First-principles data

With HSEsol, we obtain for the (100) face of VMoRu (P4/nmm) (7.5 Å film) a D(E) averaged from about 0.2 eV below to about 0.2 eV above EF of 0.623 states/eV per atom.
With MVS, we obtain for Hf₃Ti₂C₅ (Immm) a D(E) averaged from about 0.4 eV below to about 0.4 eV above EF of 0.125 states/eV per atom.
Calculations on LiGdS₂ (R-3m) with r²SCAN yield a highest spin magnetic moment among all atomic sites of 6.766 Bohr magnetons.
Calculations on a neutral missing magnesium atom (v_Mg) in MgZr₂Al (I4/mmm) (32-atom cell) with HSE06 yield a D(E) averaged from about 0.4 eV below to about 0.4 eV above EF of 0.694 states/eV per atom.
With LAK, we obtain for a neutral missing arsenic atom (v_As) in Ca₅As₄P₄ (C2/m) (26-atom cell, from the pure elements) (remark: doubtful: it includes the strain energy of another functional's geometry) an E_form of 2.1 eV.
With PET-MAD-S 1.6 (machine-learned potential), we obtain for a neutral Te vacancy in AgCuIn2Se2Te2 (C2) (32-atom cell, from the pure elements) an E_form of 2.0 eV.
With r²SCAN+D3(BJ), we obtain for a platinum dopant on a tin site (Pt_Sn) in A15 Nb₃Sn (1 in 8) a substitutional energy of -0.6 eV.
With TASK, we obtain for VCrIr₆ (P-6m2) a D(E) averaged from about 0.4 eV below to about 0.4 eV above EF of 0.611 states/eV per atom.
Calculations on C40 TaGe₂ with LDA yield a D(E) averaged from about 0.2 eV below to about 0.2 eV above EF of 0.366 states/eV per atom.
Calculations on OsRuRh₈ (P2/m) with HSE06 yield a mean atomic volume of 13 Å³ per atom.
Calculations on InGa₃S₄ (R3m) with r²SCAN+D3(BJ) yield a calculated largest energy gap near the Fermi level of 1.676 eV and a calculated HOMO-LUMO energy gap ΔEHL of 1.676 eV.
With r²SCAN+rVV10, we obtain for Ti₂Ni (I4/mcm) a D(E) averaged from about 0.4 eV below to about 0.4 eV above EF of 1.397 states/eV per atom.
With r²SCAN, we obtain for the (11-20) face of BaHfAs₂ (R-3m) (6.0 Å film) a calculated energy gap of 0.0 eV.
Calculations on Nb substituting for Ti (site 2 of 3) in Ti3TaAl2C2 (P3m1) (1 in 12) with HSEsol yield a D(E) averaged from about 0.4 eV below to about 0.4 eV above EF of 0.241 states/eV per atom.
With r²SCAN, we obtain for a gallium dopant on a germanium site (Ga_Ge) (site 4 of 6) in SnGe₃Si (Cm) (1 in 18) a length of lattice vector a of 13.61 angstrom, a b-axis length of 4.088 angstrom, a unit cell dimension c of 10.05 angstrom, an average distance from the dopant site to its 4 nearest neighbors of 2.458 angstrom and an atomic volume change ΔΩ/Ω0 of -0.048 %.
Calculations on a neutral missing arsenic atom (v_As) (site 3 of 6) in GaAl₆As₆Sb (Cm) (42-atom cell) with r²SCAN yield a mean radial displacement of the defect's first coordination shell (positive outward) of -0.209 angstrom and a largest host-atom relaxation distance of 0.507 angstrom.
Calculations on a scandium dopant on a tungsten site (Sc_W) in WMo₃Se₈ (P-6m2) (1 in 4) with LDA (remark: doubtful) yield a M_tot per cell of 0.000 Bohr magnetons and a highest spin magnetic moment among all atomic sites of 0.000 Bohr magnetons.
Calculations on the (001) surface of PbO2 (C2/m) (8.4 Å film) with TM (remark: doubtful: it includes the strain energy of another functional's geometry) yield a γ_surf of 0.8 J m⁻².
With r²SCAN, we obtain for MgCr4S8 (R-3m) a D(E) averaged from about 0.4 eV below to about 0.4 eV above EF of 0.430 states/eV per atom, a spin polarization around the Fermi energy of 81.85 % and a highest spin magnetic moment among all atomic sites of 2.817 Bohr magnetons.
With PET-MAD-S 1.6 (machine-learned potential), we obtain for a neutral missing aluminum atom (v_Al) (next to 6 Al, 6 Ni and 2 Pt) in PtNi₃Al₄ (I4/mmm) (32-atom cell, from the pure elements) an E_form of 2.1 eV.
Calculations on the (100) face of In₄GaP₅ (I-4m2) (8.2 Å film) with HSEsol yield an EA of 3.8 eV.
With HSE06, we obtain for a silicon dopant on a cadmium site (Si_Cd) in wurtzite CdTe (P6₃mc) (1 in 18) a calculated largest energy gap near the Fermi level of 1.012 eV and a calculated HOMO-LUMO energy gap ΔEHL of 1.012 eV. In the lab, CdTe (P63mc) shows a band gap of 1.47 eV (film, UV-Vis absorption).
Calculations on LaRuSbO6 (P312) with r²SCAN yield a magnetic moment of 0.2 μB/atom.
Calculations on the (110) surface of TaCo8 (I4/mmm) (10.6 Å film) with EAM (force field) yield a γ_surf of 1.9 J m⁻².
With r²SCAN, we obtain for Ir substituting for Pt in Ra2ScPtO6 (Fm-3m) (1 in 4) a length of lattice vector a of 8.260 angstrom, an average distance from the dopant site to its 6 nearest neighbors of 1.950 angstrom and an atomic volume change ΔΩ/Ω0 of 0.006 %.
Calculations on a nickel dopant on an aluminum site (Ni_Al) (8-fold site) in Pd₅Al₃ (Pbam) (1 in 12) with HSE06 yield a substitutional energy of 2.0 eV.
Calculations on neutral antisite rhodium on the aluminum sublattice (Rh_Al) (8-fold site) in RhAl₃ (P4₂/mnm) (32-atom cell, Rh-rich) with r²SCAN yield an E_form of -1.6 eV.
With PBEsol, we obtain for Rb₂ZrBr₅Cl (I4mm) a mean atomic volume of 33 Å³ per atom.
Calculations on a neutral native lanthanum interstitial (Laᵢ) in LaCoPoO₆ (P312) (27-atom cell, from the pure elements) with r²SCAN (remark: doubtful) yield an E_form of -3.1 eV.
Calculations on Nb₄SeS₁₁ (Pm) with vdW-DF-C09 (remark: doubtful: it includes the strain energy of another functional's geometry) yield a ΔHf of -1.2 eV atom⁻¹.
Calculations on Hf2ZrO (Pnna) with r²SCAN yield a D(E) averaged from about 0.4 eV below to about 0.4 eV above EF of 0.437 states/eV per atom.
Calculations on a neutral native lanthanum interstitial (Laᵢ) in LaNiO₆At (P312) (27-atom cell) with PBEsol yield a M_tot per cell of 3 Bohr magnetons and a highest spin magnetic moment among all atomic sites of 0.703 Bohr magnetons.